DFT results

| Crystal | Space group | Case | observed | Theory | Remark | Result |
|---|---|---|---|---|---|---|
| cubic Mg3BPb | Pm-3m, #221 | - | - | DFT (r2SCAN) | - | density of states within about 0.2 eV of the Fermi level 0.481 states/eV per atom |
| hcp elemental magnesium | - | (10-10)-plane biaxial strain: +3% | - | DFT (PBEsol) | doubtful | mean Fermi velocity 9.601 10⁵ m/s; energy relative to the unstrained cell 4.349 meV/atom |
| fcc iridium | - | - | Poisson's ratio 0.26 (fcc, 298 K, annealed), longitudinal speed of sound 5.38 km/s (298 K), transverse speed of sound 3.145 km/s (298 K, quasi-isotropic), Debye temperature 420 K (calorimetric, fit of specific heat) | DFT (PBEsol) | - | Poisson's ratio (Hill average) 0.242; longitudinal speed of sound in a polycrystal 5.619 km/s; transverse speed of sound in a polycrystal 3.277 km/s; elastic Debye temperature 448.1 K |
| cubic Be2C (diberyllium carbide) | Fm-3m, #225 | (001)-plane biaxial strain: +0.8% | - | DFT (PBEsol) | - | calculated smallest direct gap 3.974 eV |
| trigonal ordered Sn0.25Si0.75 | P3m1, #156 | - | - | DFT (PBEsol) | - | shear modulus (Hill average) 40.25 GPa; Young's modulus (Hill average) 102.2 GPa; elastic constant C11 127.1 GPa; elastic constant C12 55.06 GPa; elastic constant C13 32.70 GPa; elastic constant C33 168.8 GPa |
| hexagonal VTa2N3 | P-62m, #189 | - | - | MACE-MPA-0 (machine-learned potential) | - | volume 10.7 Å³ per atom |
| B1 lead monoselenide | - | uniaxially strained by +3.6% along [001] | unstrained PbSe (Fm-3m): volume 28.45 Å³/atom (120 K, diffraction) | GFN1-xTB (tight binding) | - | volume 26.9 Å³ per atom |
| tetragonal MgSrO2 | P4/mmm, #123 | - | - | SevenNet-l3i5+D3(BJ) (machine-learned potential) | - | volume 13.9 Å³ per atom |